Computed values

| formula | symmetry | system | theory | remark | result | experiment |
|---|---|---|---|---|---|---|
| TiV7O16 | P1 | - | r2SCAN | - | magnetic moment 0.29 μB/atom | - |
| CuZnRhO4 | Imma, no. 74 | neutral Zn-on-Rh antisite, 28-atom cell | r2SCAN | - | mean outward shift of the defect site's first shell of neighbours 0.068 Å; largest shift of a host atom 0.112 Å | - |
| SrCaPt | F-43m, no. 216 | neutral Ca-site vacancy, 48-atom cell, from the pure elements | MACE-MPA-0 (machine-learned potential) | - | formation energy 0.54 eV | - |
| W4Ni9 | R-3m | - | SG4 | - | density of states within about 0.4 eV of the Fermi level 1.171 states/eV per atom | - |
| MgPt2Si2 | C2/m, no. 12 | neutral Pt-on-Mg antisite, 30-atom cell, from the pure elements | r2SCAN | - | formation energy 1.28 eV | - |
| LaIn6 | P4/nbm, no. 125 | - | PBEsol | - | elastic constant C44 31.45 GPa; Poisson's ratio (Hill average) 0.277; longitudinal speed of sound in a polycrystal 3.466 km/s; transverse speed of sound in a polycrystal 1.926 km/s; elastic Debye temperature 213.7 K | - |
| MgHg4SeTe4 | Imm2, no. 44 | neutral Te-site vacancy (site 3 of 4), 30-atom cell, from the pure elements | PBEsol | - | formation energy 1.76 eV | - |
| TaV3Te8 | P-6m2, no. 187 | As incorporated on the Te sublattice (site 4 of 4), 1 in 24 | rVV10 | - | density of states within about 0.4 eV of the Fermi level 0.658 states/eV per atom; spin polarisation near the Fermi level -8.10 %; largest spin moment on one atom 1.042 μB | - |
| Ge4RuP4 | P1 | S substituting for P (site 4 of 4), 1 in 16 | LDA | - | calculated widest gap near the Fermi level 0.807 eV; calculated gap between filled and empty levels 0.000 eV | - |
| Hf4AlC2Se | P-6m2, no. 187 | - | PBEsol | - | bulk modulus 155 GPa | - |
| CuInTe2 | Pmn21 | (100) surface, 8.8 Å film | HSE06 | - | calculated band gap 1.32 eV | bulk CuInTe2 (I-42d): band gap = 0.95 eV |
| HfTi4S10 | P-3m1 | neutral Ti vacancy (site 1 of 2), 45-atom cell, from the pure elements | r²SCAN+D3(BJ) | - | formation energy 6.33 eV | - |
| Cu3Sn | - | slab cut parallel to the (001) plane, about 10 Å thick | vdW-DF3-opt1 | - | density of states within about 0.2 eV of the Fermi level 0.385 states/eV per atom | - |
| Ni2PdAu3Zn6 | I4mm, no. 107 | - | r2SCAN | - | volume 14.0 Å³/atom | - |
| Pb7S5SeTe | Imm2, no. 44 | neutral Se self-interstitial, 28-atom cell, from the pure elements | r2SCAN | doubtful: the cell may not be fully relaxed | formation energy 1.24 eV | - |
| ordered CdS0.2Te0.8 (010) surface | Cm, no. 8 | 9.0 Å film | HSE06 | - | calculated smallest direct gap 2.228 eV | - |